Simulation summary

GGA-PBEsol gives Cd3In2O6 (space group R3m) an average volume per atom of 15 Å3/atom.
HSE gives Ir5RhSi4 (space group C2/m) (+3.6% biaxial strain in the (001) plane) an average volume per atom of 15 Å3/atom.
vdW-DF2 predicts that NiPdSi2 (space group Pmm2, orthorhombic) has an average volume per atom of 15 Å3/atom.
PET-OMat-S (machine-learned potential) gives CuPt7 (space group Fm-3m, cubic) an average volume per atom of 15 Å3/atom. In the lab, CuPt7 (Fm-3m) shows a volume of 14.77 Å³/atom (diffraction).
r²SCAN gives NbW3 (space group Immm, orthorhombic) an average volume per atom of 16 Å3/atom.
r²SCAN predicts that As2CaLi2Sr (space group P-3m1, trigonal) has an average volume per atom of 22 Å3/atom.
GGA-PBEsol gives Al4AsSb3 (space group Pmm2) an average volume per atom of 27 Å3/atom.
SCAN+rVV10 predicts that HgSeSn (space group Cmme, orthorhombic) has an average volume per atom of 27 Å3/atom.
GGA-PBEsol gives Al3BaZn (space group I-4m2, tetragonal) an average volume per atom of 22 Å3/atom.
r²SCAN gives AgAuW10 (space group C2/m, monoclinic) an average volume per atom of 16 Å3/atom.
r²SCAN gives MgS (magnesium sulfide) (space group P4_2/mnm, tetragonal) an average volume per atom of 24 Å3/atom. Experimentally, MgS (Fm-3m) has a volume of 17.61 Å³/atom (diffraction).
optPBE-vdW predicts that Nb3Rh (space group Pm-3n) has an average volume per atom of 17 Å3/atom. When it is measured, the volume is 16.73 Å³/atom (diffraction).
r²SCAN gives AlNbPd2 (space group P4/mmm, tetragonal) an average volume per atom of 15 Å3/atom.
GGA-PBEsol predicts that Ti2Si3C5 (space group R3m) has an average volume per atom of 11 Å3/atom.
r²SCAN+D4+SOC predicts that Ag2K2S4Th (space group C2/m, monoclinic) has an average volume per atom of 25 Å3/atom.
GGA-PBEsol gives HfNSc2 (space group Immm, orthorhombic) an average volume per atom of 18 Å3/atom.